Simulation summary

According to HSE06 hybrid DFT, Cu2CdSnSe3Te (Cm) (-0.5% biaxial strain in the (010) plane) has a V/N of 26.0 A^3/atom. At the r2SCAN+D4 level, Cs2KRbO4Cl2 (Cm) shows a V/N of 27.9 A^3/atom. According to HSE06 hybrid DFT, InAl3P3Bi (P3m1) (at 3 GPa) has a V/N of 23.4 A^3/atom. According to OFR2, Ta5Pd2 (I4/mmm) (+0.8% biaxial strain in the (001) plane) has a V/N of 17.0 A^3/atom. According to BEEF-vdW, Ta5Cu (P4/mmm) has a V/N of 17.4 A^3/atom. At the DFT (PBEsol) level, orthorhombic BeSiN2 (Pna21) (at 5 GPa) shows a V/N of 8.2 A^3/atom. As measured, BeSiN2 (Pna21) at ambient pressure has a volume of 8.36 Å³/atom (diffraction). At the DFT (PBEsol) level, InAlP2 (P-4m2) (+1% biaxial strain in the (110) plane) shows a V/N of 23.0 A^3/atom. According to HSE06 hybrid DFT, Li5PS (P4/mmm) has a V/N of 13.9 A^3/atom. At the HSE06 hybrid DFT level, SrAsH (P21/m) shows a V/N of 22.4 A^3/atom. According to r2SCAN meta-GGA, V3N (P6_322) has a V/N of 11.4 A^3/atom. According to rMS-RPBEl, Mo3WN4 (P-6m2) has a V/N of 10.2 A^3/atom. According to PET-OMat-S (machine-learned potential), Fe2CrCSn (P4/mmm) (+1.5% uniaxial strain along [001]) has a V/N of 11.9 A^3/atom. At the r2SCAN+D3(BJ) level, Zr2SSe2Te (Cm) shows a V/N of 26.7 A^3/atom. At the vdW-DF2 level, TaCu2Zn3 (P4/mmm) shows a V/N of 15.3 A^3/atom. At the r2SCAN meta-GGA level, CuGa3As2Te2 (P-4m2) (+1% biaxial strain in the (110) plane) shows a V/N of 25.2 A^3/atom. At the DFT (PBEsol) level, beta-cristobalite silica (I-42d) shows a V/N of 15.4 A^3/atom. As measured, SiO2 (P3221) has a volume of 12.58 Å³/atom (298 K, diffraction).